In3P2As (No. 71) was studied in r2SCAN, where its average volume per atom equals 21.5 Å³ per atom. Within HSE06, tetragonal HfO2 is found to have an average volume per atom of 10.9 Å³ per atom. In experiments on HfO2 (P21/c), the volume is 11.53 Å³/atom (diffraction). Within PBEsol+D3(BJ), barium tin fluoride (BaSnF6) (No. 225) (+0.8% biaxial strain in the (111) plane) is found to have a theoretical energy band gap of 5.84 eV. Within HSE06+D3(BJ), C4H6N4O3S2 (No. 2) (-0.5% biaxial strain in the (100) plane) (remark: doubtful) is found to have an electron band mass of 2.85 mₑ. Within PBEsol, intermetallic BaCoSn3 (No. 107) is found to have a theoretical energy band gap of 0.00 eV. Within r2SCAN, strontium tungsten tin oxide (Sr4WSnO8) (No. 123) is found to have an index of refraction n for 589 nm light of 1.714, an index of refraction n for 193 nm light of 2.187 and an extinction coefficient at 193 nm of 0.631. intermetallic CeNi2In (No. 225) was studied in optPBE-vdW, where its density of electronic states g(E) within roughly 0.2 eV on either side of the Fermi level equals 1.506 states/eV per atom and its average band velocity magnitude at E_F equals 2.445 10⁵ m/s. lutetium hafnium nitride (Lu3HfN4) (No. 65) was studied in HSE06, where its density of electronic states g(E) within roughly 0.2 eV on either side of the Fermi level equals 0.108 states/eV per atom. K2Pb2AsP (R3m) was studied in HSE06, where its electron band mass equals 0.16 mₑ. C6H18AlCl3N2 (No. 62) (+2% uniaxial strain along [100], other dimensions held) was studied in r²SCAN+D3(BJ) (remark: doubtful), where its hole effective mass (harmonic mean over directions) equals 3.159 mₑ. ZnY2GeN4 (I-42m) was studied in PET-OMat-S (machine-learned potential), where its average volume per atom equals 15.1 Å³ per atom. Within r2SCAN, chromium rhodium telluride (CrRh2Te4) (No. 12) (-1% biaxial strain in the (100) plane) is found to have a magnetic moment of 0.55 μ_B/atom. Co (Fm-3m) (spins parallel) was studied in TM, where its average volume per atom equals 10.6 Å³ per atom. Experimentally, Co (Fm-3m) has a volume of 11.13 Å³/atom (291 K, diffraction). CaBaNH (No. 186) was studied in PBEsol, where its average volume per atom equals 18.7 Å³ per atom. rock-salt GeSe (Fm-3m) was studied in SCAN, where its average volume per atom equals 22.1 Å³ per atom. Measurements on GeSe (Pnma) find a volume of 22.57 Å³/atom (diffraction). Within PBEsol, intermetallic Au2SnBi (No. 8) is found to have an average volume per atom of 23.8 Å³ per atom. Within r2SCAN, scandium indium gallium nitride (Sc2In3Ga2N7) (No. 107) (at 4 GPa) is found to have an average volume per atom of 11.3 Å³ per atom. Within rVV10, tetradymite-type Sb2SeTe2 (No. 166) is found to have a theoretical energy band gap of 0.00 eV. As measured, it has a band gap of 0.34 eV (296 K, optical transmission). Within BEEF-vdW, ordered Mg0.25Cd0.25Zn0.5Te (No. 119) is found to have a density of electronic states g(E) within roughly 0.2 eV on either side of the Fermi level of 0.476 states/eV per atom. ZnPb4S5 (R-3m) was studied in PBEsol, where its formation energy per atom equals -0.51 eV/atom. Within r2SCAN, intermetallic CoIr3 (No. 221) is found to have a theoretical energy band gap of 0.00 eV. SnPb4S3Se2 (No. 139) was studied in N12, where its wavenumber of the lowest-lying optical phonon at the Brillouin zone centre (negative if imaginary) equals -99.95 cm^-1. Within r2SCAN, intermetallic W5Ta (No. 123) (+2% biaxial strain in the (001) plane) is found to have a density of electronic states g(E) within roughly 0.2 eV on either side of the Fermi level of 0.347 states/eV per atom, an energy relative to the unstrained structure of 19.60 meV/atom and a mean biaxial stress (tension positive) of 9.683 GPa. rock-salt HgS (No. 225) was studied in LDA (remark: doubtful), where its G_VRH equals 24.33 GPa, its VRH Young's modulus equals 67.05 GPa, its Poisson's ratio (Voigt–Reuss–Hill average) equals 0.378, its longitudinal wave speed c_L in a polycrystal equals 3.558 km s⁻¹, its speed of sound (shear waves, polycrystal) equals 1.576 km s⁻¹ and its Θ_D (elastic) equals 196.0 K. In experiments on HgS (cinnabar, P3121), the longitudinal speed of sound is 2.4 km/s and the transverse speed of sound is 1.27 km/s. In experiments on HgS (phase not stated), the Debye temperature is 152 K (calorimetric, extrapolated to 0 K).